r2SCAN+D3(BJ) run on trigonal Si2CGe (space group P3m1) finished: near-Fermi-level density of states (DOS, window half-width ≈ 0.4 eV) = 0.159 states/eV per atom
WC run on TiSi, (100)-cut slab, about 10 Å thick, with Al for the outermost Si finished: near-Fermi-level density of states (DOS, window half-width ≈ 0.2 eV) = 0.690 states/eV per atom
GGA-PBEsol run on PtNi4 (space group C2/m), (100) surface, 3.6 Å film finished: WF = 4.93 eV
GGA-PBEsol run on rhombohedral Cd2Mn3Te5 (space group R3m), (11-20) face, 9.0 Å film (remark: not the ground state) finished: mean nearest-neighbour distance = 2.683 angstrom, distance between the top and bottom atomic planes of the slab = 7.388 angstrom, smallest interatomic separation = 2.643 angstrom
PET-OMat-S+D3(BJ) (machine-learned potential) run on tetragonal KInTe2 (space group I4/mcm) finished: frequency of the highest optical mode at Γ in the computed cell = 184.0 1/cm
PET-OMat-S (machine-learned potential) run on SnGeTeSe3, atomically thin sheet finished: E_mix (reference: SnGeSe4 and SnGeTe4 sheets of the same type) = 3.485 meV per atom
WC run on Ga4AlAs5 (space group I-4), neutral As vacancy (next to 1 Al and 3 Ga), 30-atom cell, from the pure elements (remark: doubtful: it includes the strain energy of another functional's geometry) finished: formation enthalpy = 3.58 eV
PBE+D3(BJ) run on monoclinic ZrSnS2Se2 (space group P2/m) finished: lattice constant a = 5.885 angstrom, b-axis lattice constant = 3.711 angstrom, c lattice constant = 6.582 angstrom, lattice angle β of the conventional cell = 93.80 deg
r2SCAN+D3(BJ) run on hexagonal LiMg2 (space group P63/mmc), (0001) face, 7.6 Å film (remark: doubtful) finished: near-Fermi-level density of states (DOS, window half-width ≈ 0.2 eV) = 0.483 states/eV per atom
GGA-PBEsol run on rhombohedral GeSi3 (space group R3m), (11-20) face, 9.7 Å film, hydrogen-capped finished: ionization potential = 4.57 eV
LAK run on ScAl2Ru3 (space group P-3m1) finished: near-Fermi-level density of states (DOS, window half-width ≈ 0.4 eV) = 0.771 states/eV per atom
RPBE run on tetragonal GeS2 (space group I-42d), (110) face, 9.8 Å film finished: ionization potential = 6.57 eV
GGA-PBE run on monoclinic Ti3NiSi4 (space group Pm), As dopant on a Si site (next to 2 Ni, 3 Si and 4 Ti), 6.25% As finished: lattice constant a = 5.021 angstrom, b-axis lattice constant = 4.027 angstrom, c lattice constant = 5.812 angstrom, average of the 9 shortest interatomic distances from the doping site = 2.641 angstrom, ΔV/V (per-atom volumes) = -0.170 %
GGA-PBE run on IrIn2 (space group Fddd), (010) surface, 5.0 Å film finished: mean nearest-neighbour distance = 2.676 angstrom, distance between the top and bottom atomic planes of the slab = 4.266 angstrom, smallest interatomic separation = 2.622 angstrom
GLLB-SC run on monoclinic Sn2Ge2SSe3 (space group Pm), atomically thin sheet, 1 layer finished: electron band mass = 0.23 m_e
r²SCAN run on orthorhombic TaNbN2 (space group Imm2), (100) face, 4.4 Å film finished: calculated band-gap energy = 0.00 eV
DFT-LDA run on monoclinic Hf2Sn2S7Te (space group Cm), neutral Te self-interstitial, 24-atom cell, from the pure elements (remark: doubtful: it includes the strain energy of another functional's geometry) finished: formation enthalpy = 0.08 eV
HSEsol run on Si, sheet finished: calculated band-gap energy = 0.00 eV
r²SCAN run on Lu2AlGaB8 (space group Amm2), neutral Ga-on-Lu antisite, 24-atom cell finished: near-Fermi-level density of states (DOS, window half-width ≈ 0.4 eV) = 0.149 states/eV per atom
r2SCAN+rVV10 run on tetragonal Cd (space group I4/mmm), (100) face, 13.4 Å film finished: near-Fermi-level density of states (DOS, window half-width ≈ 0.2 eV) = 0.327 states/eV per atom
GGA-PBE run on tetragonal Ta4N5 (space group I4/m) finished: formation enthalpy = -1.10 eV per atom
PET-OMat-S (machine-learned potential) run on rhombohedral Mg2Zn5O7 (space group R3m), Ga dopant on a Zn site (site 5 of 5), 1 in 15 finished: substitution energy E_sub = 0.03 eV
GGA-PBE run on MnP-type PtGe (space group Pnma) finished: formation enthalpy = -0.44 eV per atom; vs experimental value: formation enthalpy -90.79 kJ/mol (direct synthesis calorimetry)
GGA-PBEsol run on monoclinic Sb4SeTe5 (space group Cm), (010) face, 8.5 Å film finished: surface energy σ = 0.37 J/m^2
GGA-PBEsol run on wurtzite MgTe, (10-10) face, 4.0 Å film (remark: doubtful: it includes the strain energy of another functional's geometry) finished: surface energy σ = 0.34 J/m^2
rev-vdW-DF2 run on trigonal CdH2O2 (space group P-3m1), atomically thin sheet, 3 layers finished: electron band mass = 0.31 m_e
DFT-LDA run on monoclinic MoSe2 (space group P21/m), atomically thin sheet, 2 layers finished: cleavage energy = 0.23 J/m^2
GGA-PBEsol run on trigonal MgCdZnO3 (space group P3m1) finished: lattice constant a = 3.098 angstrom, c lattice constant = 7.701 angstrom
DFT-LDA run on tetragonal NiAl (space group P4/mmm), under -1% of biaxial strain in the (001) plane finished: near-Fermi-level density of states (DOS, window half-width ≈ 0.4 eV) = 0.434 states/eV per atom
GGA-PBEsol run on rhombohedral Si5GeSn4 (space group R3m), P dopant on a Si site (site 4 of 5), 6.67% P (remark: doubtful) finished: near-Fermi-level density of states (DOS, window half-width ≈ 0.4 eV) = 0.149 states/eV per atom
AM05 run on rhombohedral MgZn4O5 (space group R-3m), neutral Zn vacancy (site 1 of 2), 40-atom cell, from the pure elements (remark: doubtful: it includes the strain energy of another functional's geometry) finished: formation enthalpy = 5.21 eV
SevenNet-l3i5+D3(BJ) (machine-learned potential) run on monoclinic Zr2GeSiO8 (space group Pm) finished: formation enthalpy = -2.66 eV per atom